Computed values

compound, symmetry, case, method, remark, V/N [Å^3/atom], expt.
BaSr2NiO4, C2/c, at 7.5 GPa, DFT (PBEsol), -, 15, -
CaMg2Bi2, P-3m1, biaxially strained by +0.75% in the (0001) plane, DFT (r2SCAN), -, 30, unstrained CaMg2Bi2 (P-3m1): volume = 29.76 Å³/atom (diffraction)
AgTlSe2, C2/m, -, hybrid DFT (HSE06), doubtful: this method may have relaxed the cell to another structure than the given one, 24, AgTlSe2 (P-31m): volume = 28.01 Å³/atom (diffraction)
CsK2BiF6, R3, at 3 gigapascals, hybrid DFT (HSE06), -, 20, -
NaICl2, C2/c, -, DFT (LDA), -, 26, -
Ga4NP2As, Pmm2, -, PET-OMat-S (machine-learned potential), -, 19, -
MnW3B8, Fmmm, -, MACE-MPA-0 (machine-learned potential), not the ground state, 9, -
V3Cu4, P6/mmm, -, r²SCAN+SOC, -, 13, -
In2Ga3BAs6, Pmm2, -, hybrid DFT (HSE06), -, 23, -
Ba3Lu2O7, I4/mmm, at 12 gigapascals, r²SCAN+SOC, -, 15, -
TaVNi6, Cmmm, -, DFT (LDA), -, 11, -
Fe5NiGa2, I4/mmm, biaxially strained by -3% in the (100) plane, DFT (PBEsol), -, 11, -
ordered HfTe2.5Se0.5, Pm, -, rVV10, -, 29, -
Na2HgSiS4, I-42m, -, vdW-DF3-opt2, -, 24, -
1T-NbTe2, -, at 0.5 gigapascals, rVV10, -, 28, NbTe2 (C2/m) at ambient pressure: volume = 26.20 Å³/atom (diffraction)
NbAu3, P4/mmm, -, DFT (LDA), -, 17, -